DFT results

Calculations on half-Heusler LiNZn ((111) biaxial strain, ε = -1.5%) with PET-OMAD-S+D3(BJ) (machine-learned potential) yield an energy relative to the unstrained cell of 3.649 meV/atom and a mean in-plane stress, positive in tension of -4.407 GPa.
With LDA (VWN), we obtain for wurtzite AlN in P63mc (+4.5% biaxial strain in the (0001) plane, other dimensions held) a hole mass (harmonic mean over directions) of 0.618 m_e.
With GGA-PBEsol, we obtain for fcc Ir in Fm-3m (+3.6% uniaxial strain along [001], other dimensions held) a mean distance to the nearest neighbour of 2.708 Å, a shortest distance from Ir to its first shell of neighbours of 2.708 Å and a longest distance from Ir to its first shell of neighbours of 2.758 Å.
With PET-OMat-S (machine-learned potential), we obtain for CuMo2Rh in P4mm, no. 99 (remark: without LO-TO splitting) a top optical phonon of 224 cm-1.
With GGA-PBEsol, we obtain for Mo2NbW in Fm-3m, no. 225 (remark: doubtful) an electron-phonon coupling constant λ of 0.290.
Calculations on wurtzite BeO in P63mc (at 3 GPa) with TASK yield a mean electron mass of 0.61 m_e.
Calculations on C4Ta3Ti in P4/mmm, no. 123 with GGA-PBEsol yield a volume of 10.7 Å³/atom.
Experimentally, Na (Im-3m) has a volume of 39.49 Å³/atom (293 K, diffraction). Calculations on Na in Im-3m, no. 229 with r²SCAN yield a volume of 37.7 Å³/atom.
With r²SCAN, we obtain for ordered InP0.5As0.5 in R-3m, no. 166 (remark: without LO-TO splitting) a top optical phonon of 218 cm-1.
With GGA-PBEsol, we obtain for ZrTiC in R3m a density of states within about 0.2 eV of the Fermi level of 0.528 states/eV per atom and a mean Fermi velocity of 3.301 10⁵ m/s.
Experiment gives CuGaO2 (delafossite, R-3m) a bulk modulus of 202 GPa (powder). Calculations on 2H-CuGaO2 in P6_3/mmc, no. 194 with PET-OMAD-S (machine-learned potential) yield a bulk modulus of 162 GPa.
With GGA-PBEsol, we obtain for Ag3Li2Mg in P-3m1, no. 164 a bulk modulus of 57 GPa.
As measured, unstrained BaTe (Fm-3m) has a bulk modulus of 34.1 GPa (298 K, isothermal). Calculations on rock-salt BaTe ((001) biaxial strain, ε = -1%) with GGA-PBEsol yield a bulk modulus of 35 GPa.
Calculations on GaRu in Pm-3m, no. 221 (lattice fixed to that of RuSi) with GGA-PBEsol yield a mean distance to the nearest neighbour of 2.520 Å and a mean distance from the Ga site to its 8 nearest neighbours of 2.520 Å.
With GGA-PBE, we obtain for AuPt in P4/mmm, no. 123 an energy of mixing from Pt and Au in the Fm-3m structure of 83.97 meV/atom.
Experimentally, BrLi (Fm-3m) has a volume of 20.81 Å³/atom (diffraction). Calculations on NaCl-type BrLi with GGA-PBEsol yield a volume of 19.8 Å³/atom.